DFT results

- WO2 (Fm-3m): vdW-DF2 cell volume per atom 10.8 Å3/atom [measured: WO2 (P21/c): volume 11.09 Å³/atom (diffraction)]
- BeZrIrAl (F-43m): MACE-MPA-0 (machine-learned potential) frequency of the lowest Γ-point optical mode (negative values denote imaginary frequencies) 132.0 cm^-1
- In2Ge (Fm-3m): SCAN cell volume per atom 26.1 Å3/atom
- ZrTeS2 (Pm), under biaxial strain of +3% in the (001) plane: r2SCAN+D3(BJ) strain-induced change in total energy 12.10 meV/atom, average in-plane stress (tensile positive) 2.491 GPa
- Mg3BN3 (P4/mmm): r2SCAN electron band mass 0.30 m0
- CrMn3S6 (R-3): MACE-MPA-0 (machine-learned potential) (remark: without LO-TO splitting) highest Γ-point phonon frequency 281 cm^-1
- AgCu4CoSn2 (Pmm2), under biaxial strain of +2% in the (010) plane: r2SCAN cell volume per atom 15.2 Å3/atom
- Na3CrH6 (C2/m), under biaxial strain of -0.5% in the (001) plane: SevenNet-l3i5 (machine-learned potential) strain-induced change in total energy 0.089 meV/atom, average in-plane stress (tensile positive) -0.250 GPa
- As2S2Se (R-3m): HSE06+D3(BJ) cell volume per atom 19.9 Å3/atom
- Gd2Cu2In (P4/mbm): r2SCAN frequency of the lowest Γ-point optical mode (negative values denote imaginary frequencies) 70.86 cm^-1
- Ni5CuGa4 (P4/mmm): PBEsol E_form -0.35 eV/atom
- Rh3Ni3Ru2Al8 (P4/mmm): WC (remark: doubtful: it includes the strain energy of another functional's geometry) E_form -0.83 eV/atom